Computed values

MgCd2Y3Au2Ag (Amm2), Amm2 order with 67% unlike pairs by r²SCAN+rVV10 => density of states within about 0.4 eV of the Fermi level 0.627 states/eV per atom
tetragonal Rh₄AuMg₃ (I4₁/amd) by r2SCAN => density of states within about 0.4 eV of the Fermi level 0.807 states/eV per atom
α-Pt₂Si, +2% strain applied along the [110] axis by rMS-RPBEl => density of states within about 0.2 eV of the Fermi level 0.310 states/eV per atom, mean Fermi velocity 8.480 10⁵ m/s, energy relative to the unstrained cell 6.339 meV/atom, uniaxial stress, positive in tension 5.942 GPa
monoclinic C₈H₈BrNO₂ (P2₁), applied [100]–[010] shear of +4.5% by GAM => calculated band gap 2.37 eV
trigonal CuZrN₂ (P3m1) by PBEsol => lowest optical phonon at the zone centre (negative if imaginary) 96.77 cm⁻¹
orthorhombic Sn₃Ge₄Si₃ (Imm2) by r2SCAN => energy of formation 0.10 eV per atom
MgSc2Fe (P4/mmm), +1% biaxial strain in the (001) plane by PBEsol => volume 19.0 Å³ per atom
monoclinic Ba₂AlSnP (P2₁/m) by SevenNet-0 (machine-learned potential) (remark: without LO-TO splitting) => top optical phonon 438 cm⁻¹
trigonal VTi₂Si₃C₆ (P3m1), +1% strain applied along the [112̄0] axis by HSE06 => calculated band gap 0.00 eV
3R-MoS₂, applied [11̄00]–[0001] shear of +1.5% by LDA => hole mass (harmonic mean over directions) 0.648 m_e, energy relative to the unstrained cell 0.329 meV/atom, shear stress 0.426 GPa [experiment: unstrained MoS2 (2H, P63/mmc): hole mass = 0.8 m_e (in the basal plane, 20 K, ARPES)]
tetragonal CoRu₃Cu₄ (P4mm) by MACE-MPA-0 (machine-learned potential) => volume 12.7 Å³ per atom
hexagonal NbMo₃S₄Se₄ (P6̄m2) by PET-MAD-S 1.6 (machine-learned potential) (remark: doubtful: it includes the strain energy of another functional's geometry) => energy of formation -0.90 eV per atom
tetragonal LaRu₂GeSi (I4mm), (001)-plane biaxial strain: +1.5% by r2SCAN => density of states within about 0.2 eV of the Fermi level 0.413 states/eV per atom, energy relative to the unstrained cell 7.375 meV/atom, mean in-plane stress, positive in tension 4.315 GPa
tetragonal Mn₃N₂ (I4/mmm), (001)-plane biaxial strain: +2% by PBEsol (remark: not the ground state) => volume 9.5 Å³ per atom
tetragonal FeIr₂Al₄ (P4₂/mmc) by r2SCAN => density of states within about 0.4 eV of the Fermi level 0.276 states/eV per atom, energy relative to the I4/mmm order -9.867 meV/atom
monoclinic CoPtNi₆Si₈ (Pm) by r2SCAN => volume 12.3 Å³ per atom
tetragonal KNaLiNiO₂ (I4̄m2) by r2SCAN (remark: without LO-TO splitting) => top optical phonon 658 cm⁻¹
trigonal AsAl₃N₂P₂ (P3m1), constrained to the InAl₃N₂P₂ lattice by HSE06 => calculated smallest direct gap 0.860 eV
rhombohedral SrTiH₄ (R3̄m), 2 GPa by PBEsol => density of states within about 0.2 eV of the Fermi level 0.346 states/eV per atom
orthorhombic SrAg₃ (Pmmn) by MACE-MPA-0 (machine-learned potential) => shear modulus (Hill average) 14.82 GPa, Young's modulus (Hill average) 38.35 GPa, energy relative to the R-3m structure -8.95 meV/atom, Poisson's ratio (Hill average) 0.294, longitudinal speed of sound in a polycrystal 2.735 km/s, transverse speed of sound in a polycrystal 1.478 km/s
Nb2Ni (P4/nmm) by SevenNet-l3i5 (machine-learned potential) => bulk modulus 222 GPa
cubic K₂SnBr₆ (Fm3̄m), constrained to the K₂SnCl₆ lattice by HSE06 => calculated smallest direct gap 1.835 eV
orthorhombic TcPt₃O₆ (Cmmm), (010)-plane biaxial strain: +1.5% by r²SCAN+SOC => calculated band gap 0.00 eV
tetragonal Ta₈Ru₃Zn (P4/mmm), 12 GPa by r2SCAN => volume 15.7 Å³ per atom
rhombohedral Sc₂InSe (R3m), constrained to the Sc₂InS lattice by r²SCAN+rVV10 => density of states within about 0.2 eV of the Fermi level 0.574 states/eV per atom, mean Fermi velocity 3.707 10⁵ m/s
rhombohedral As₄Te₃ (R3̄m), constrained to the As₄Se₃ lattice by r²SCAN+D4 => density of states within about 0.2 eV of the Fermi level 0.197 states/eV per atom
InAl7As8 (Pmm2) by PBEsol => hole mass (harmonic mean over directions) 0.227 m_e
monoclinic V₂Au (C2/m), (100)-plane biaxial strain: +0.5% by HSE06 => density of states within about 0.2 eV of the Fermi level 0.622 states/eV per atom, energy relative to the unstrained cell 0.594 meV/atom, mean in-plane stress, positive in tension 1.337 GPa
Ti4AlC2S (P-6m2) by r2SCAN => density of states within about 0.2 eV of the Fermi level 0.269 states/eV per atom
Bi6Se5 (C2/m) by WC => density of states within about 0.4 eV of the Fermi level 0.441 states/eV per atom
Al4CO4 (Cmc21), +2% biaxial strain in the (001) plane, other dimensions held by PBEsol (remark: doubtful: two programs disagree under PBEsol) => energy relative to the unstrained cell 9.187 meV/atom
trigonal Sn₂Pt₃S₅Se₅ (P3m1) by r²SCAN+D3(BJ) => density 6.989 g/cm³, mean distance to the nearest neighbour 2.517 Å, lattice constant a 3.675 Å, lattice constant c 27.98 Å, mean distance from the Sn site to its 6 nearest neighbours 2.599 Å